| crystal | space group | system | functional | remark | result | experiment |
|---|---|---|---|---|---|---|
| NiRu3Co4 | C222 | - | DFT (PBEsol) | - | K0 273 GPa | - |
| Zr2PdNiZn2In2 | P-4m2 | - | hybrid DFT (HSE06) | - | volume per atom 17 Å3/atom | - |
| CsC2O2 | C2/m | - | DFT (r2SCAN) | - | cell length a 11.12 angstrom; b 7.018 angstrom; unit-cell edge length c 4.835 angstrom; ρ 3.328 g/cm^3; mean distance to the closest neighbouring atom 1.611 angstrom; β (conventional cell) 92.26 deg | a = 11.177, b = 7.045, c = 4.742 Å (295 K, X-ray powder diffraction, on the paper's own axes) |
| ordered Ge0.75Si0.25C | Pm, No. 6 | - | PET-OMAD-S (machine-learned potential) | - | softest optical mode frequency at q = 0 (negative if unstable) 114.2 cm⁻¹ | - |
| La2PdSi3 | C2 | - | MACE-MPA-0 (machine-learned potential) | - | volume per atom 22 Å3/atom | - |
| At4Ca4Cl3F | I-42m, No. 121 | - | rVV10 | - | theoretical E_gap 2.8 eV | - |
| CMoNTa | Imm2, No. 44 | - | hybrid DFT (HSE06) | - | theoretical E_gap 0.0 eV | - |
| Si2TaV2 | P4/mbm, No. 127 | - | DFT (r2SCAN) | - | ΔEf -0.5 eV atom⁻¹ | - |
| LuScSi | I4/mmm | - | hybrid DFT (HSE06) | - | theoretical E_gap 0.0 eV | - |
| NaO2Y | R3m, No. 160 | - | B3PW91 | - | theoretical E_gap 5.9 eV | - |
| N6TiWZr4 | P4mm, No. 99 | same cell size and shape as HfZr4TiN6 | DFT (r2SCAN) | - | mean distance to the closest neighbouring atom 2.192 angstrom; ⟨d⟩ from the W site to its 6 NNs 2.244 angstrom | - |
| AgTi | P4/mmm, No. 123 | - | EAM (force field) | - | volume per atom 18 Å3/atom | volume = 17.17 Å³/atom (diffraction) |
| ordered Sn0.6Ge0.4S2 | P-3m1, No. 164 | same cell size and shape as Sn3Ge2Se10 | SOGGA | - | electronic DOS in a window of about ±0.4 eV centered on the Fermi energy 0.198 states/eV per atom | - |
| ordered Zn0.25Cd0.75Se | P-43m, No. 215 | - | DFT (PBEsol) | - | average lattice thermal conductivity at 300 K 5.871 W/m·K; isotropic average of the lattice thermal conductivity tensor at 300 K in the absence of isotopic disorder 6.008 W/m·K | - |
| GaIn3N3Sb | Cm, No. 8 | - | rVV10 | doubtful: it includes the strain energy of another functional's geometry | ΔEf 0.2 eV atom⁻¹ | - |
| BeCd3STe3 | Cm, No. 8 | same cell size and shape as BeZn3Te3S | DFT (PBEsol) | doubtful | relative permittivity εr (electronic contribution, averaged over directions) 8.758; orientationally averaged refractive index in the long-wavelength limit 2.959 | - |